Simulation summary

PbSn2O6 (Pbcn), (110) surface by r²SCAN -> surface energy 1.32 J/m²
M'-TaYO₄ by r²SCAN -> shear modulus 76 GPa, Young's modulus 197 GPa; vs experiment: TaYO4 (P2/c): Young's modulus = 182 GPa (film, nanoindentation)
Nb₆ScLaO₁₂ (P3̄1m) by r2SCANh -> computed E_gap with SO coupling 1.87 eV, crystallographic density D_x 6.12 g/cc, signed distance to the hull of all other phases (positive above) 1 meV per atom
HfGeTe (P4/nmm) by r2SCAN+rVV10 -> magnetic moment per atom 0.00 μB per atom
chalcopyrite MgSnAs2 (I-42d) by an optimally tuned hybrid (PBE-based) -> optimally tuned α_SR 27.0 %, Wannier function spread (tuning orbital) 3.22 Å²
HfTiSn2O6 (R3) by r2SCAN with independent particles and HSE06's gap, at long wavelengths -> long-wavelength birefringence in the independent-particle approximation 0.097, static refractive index in the independent-particle approximation 2.03
Mg2SeS (Pna21), (120) surface by r²SCAN -> VBM depth below vacuum 6.42 eV
TaOBr₂ (C2/m), temperature: 300, mass of: O, mass: 4.0 by Boltzmann equation in r2SCAN+rVV10, with O's mass set to 4 -> relative coherence contribution to the lattice thermal conductivity at room temperature (BTE, r2SCAN, one element's mass changed) 1.00 %, r2SCAN BTE 4ph share of heat-carrying phonon scattering at room temperature with mass substitution on one element 11.0 %, mean free path Λ_50 at which the normalized cumulative κ_lat reaches 0.5 (r²SCAN BTE, one element's mass modified, T = 300 K) 36.6 nm, lattice thermal conductivity along the a axis at room temperature from the Boltzmann transport equation in r2SCAN with the atomic mass of one element changed 1.82 W m⁻¹ K⁻¹, b-axis lattice thermal conductivity at room temperature (BTE, r2SCAN) with the atomic mass of one element changed 21.70 W m⁻¹ K⁻¹, κ_L along c at room temperature (r2SCAN BTE, mass of one atomic species changed) 14.50 W m⁻¹ K⁻¹
RbFeO2 (P212121) by r2SCAN+U -> crystallographic density D_x 4.26 g/cc
Mo₂MgS₄(101) (P1̄) by r²SCAN -> surface energy 0.45 J/m²
Al₅Ni₂Te₂ (P3̄m1) by r²SCAN -> energy width of the hyperbolic regime 0.00 eV, chroma C* 6, lightness in CIE L*a*b* colour space 66, CIELAB a* 4, b* -4, minimum principal-axis plasma energy ħω_p,min 2.35 eV
3R-RhCuO₂ by HSE -> computed bandgap energy 2.30 eV; vs experiment: optical gap = 1.9 eV (roughly, at an unstated temperature, by diffuse reflectance, on a powder)
Th3As4 (I-43d), temperature: 300 by derived from AMSET without the carriers' screening of phonons (r2SCAN's bands fitted to HSE06's, with spin-orbit coupling), and from the phonons' Boltzmann equation (r2SCAN) -> ZT_max (n-type, T = 600 K, κ_ph scaled from 300 K) 0.52
Cu₂Mg (P6₃/mmc) by r²SCAN -> shear modulus 42 GPa, Young's modulus 110 GPa; vs experiment: Cu2Mg (Fd-3m): shear modulus = 36 GPa (Voigt average from measured stiffnesses)
Sc₆O₅N(102) (Pmmm) by r²SCAN -> vacuum work function 2.45 eV
InN (Pbca) by r²SCAN -> heat of formation -0.05 eV/atom; vs experiment: InN (P63mc): formation enthalpy = -0.0911 eV/atom (298 K)
Mg₃N₂ (R3̄c), temperature: 300 by Boltzmann equation in PBEsol -> PBEsol-BTE ⟨κ_lat⟩ at room temperature 14.49 W m⁻¹ K⁻¹, PBEsol Boltzmann-transport lattice thermal conductivity κ_l along the lowest-κ direction at room temperature 13.97 W m⁻¹ K⁻¹, max/min anisotropy ratio of κ_lat at room temperature from Boltzmann transport calculations using the PBEsol functional 1.11, mean relative phonon linewidth at room temperature (BTE, PBEsol) 1.10 %, interband tunnelling share of κ_lat at room temperature (Boltzmann equation, PBEsol functional) 2.72 %
Hf₃O₂ (R3̄c), spin-orbit: if heavy by the Boltzmann equation for a metal (on r2SCAN's electron-phonon coupling, with PBEsol's spin-orbit correction) -> resistivity due to phonon scattering at room temperature, calculated with the r2SCAN functional and any correction for spin-orbit interaction 60.27 micro-ohm cm, ρ_ph(300 K) along the best-conducting direction (r2SCAN, SOC-corrected where applicable) 43.24 micro-ohm cm, resistivity along the most resistive direction divided by that along the least resistive (r²SCAN, any spin-orbit correction included) 1.74, electron mean free path λ at room temperature (r2SCAN, with any SOC correction) 10.4 nm, electron mean free time in the Drude model at room temperature 23.1 fs, r2SCAN resistivity of a square wire of width 8 nm at room temperature, including any spin-orbit correction 78.7 micro-ohm cm
Hg₃Ba₅ (P6₃/mcm), wavelength: 555, thickness: 10 by r²SCAN -> b* 14, chroma C* 14, solar absorption efficiency of a flat surface 42 %, visible light transmittance of a film 10 nm thick 48 %, energy width of the hyperbolic regime 0.00 eV, 555 nm reflectivity contrast between light polarizations 8 points
Cu₁₀Si₃ (P4̄3m) by r2SCAN, from the optical spectrum -> Drude plasma frequency 3.36 eV
CrP (P6̄m2), spin-orbit: if heavy by r²SCAN -> ρ_ph(300 K) along the best-conducting direction (r2SCAN, SOC-corrected where applicable) 21.26 micro-ohm cm, resistivity along the most resistive direction divided by that along the least resistive (r²SCAN, any spin-orbit correction included) 1.02, Ziman resistivity ρ_e-ph at T = 77 K (r²SCAN plus SOC correction, if any) 1.73 micro-ohm cm, relative increase in electron-phonon resistivity with temperature at room temperature in r²SCAN (spin-orbit correction included, if any) 0.414 % per K, r2SCAN Drude scattering time τ of electrons at room temperature, including any SOC correction 12.0 fs, plasma frequency (r2SCAN, with any SOC correction) 4.37 eV
Ti₁₅ScNaO₃₂ (Pm) by B3LYP, of the electrons alone, at long wavelengths -> Δn 0.063, refractive index (RI) 2.230
Ag2ZnSiTe4 (I-4) by an optimally tuned hybrid (PBE-based, with a spin-orbit correction) -> computed smallest vertical gap minus fundamental gap at the optimally tuned hybrid level 0.00 eV
Ru₂RbO₆ (Fd3̄m), double counting: following, bands: r2scan, kelvin: 600 by r2SCAN+DMFT at 600 K, paramagnetic, with an assumed rate for phonons -> electrical resistivity at 600 K from dynamical mean-field theory 176 micro-ohm cm
RhAlO₃ (P6₃/mmc), temperature: 300 by r²SCAN -> c-axis lattice thermal conductivity at room temperature from the Boltzmann transport equation with r2SCAN 39.72 W m⁻¹ K⁻¹
Sb₂O₂BrF (P1̄) by HSE -> computed minimum direct band gap 4.01 eV
Ta₃HfCu₃O₁₁ (R3̄c) by r2SCAN+U, harmonic -> softest zone-centre optic mode frequency (r²SCAN+U, negative when imaginary) -15 cm-1, highest Γ-point phonon frequency without LO-TO splitting (r2SCAN+U) 875 cm-1, r2SCAN+U frequency of the lowest cell-doubling zone-boundary phonon (imaginary modes listed as negative) -15 cm-1, largest imaginary phonon frequency (r2SCAN+U, reported as negative, 0 if none) -15 cm-1, maximum phonon frequency ω_max calculated with r²SCAN+U 884 cm-1
MgGeN₂ (Pca2₁) by r²SCAN -> magnetic moment per atom 0.00 μB per atom
ordered Ga₀.₂₅Al₀.₇₅As (P3m1) by r2SCAN+rVV10 -> average volume per atom 22.7 A^3/atom
Sn₅AlNa (Cmc2₁) by r2SCAN+rVV10 -> incompressibility 39 GPa
PtTa₄P(211) (P4/mcc) by r²SCAN -> surface energy 2.32 J/m²
LaTe2 (P4/nmm) by r2SCAN+rVV10 -> heat of formation -1.64 eV/atom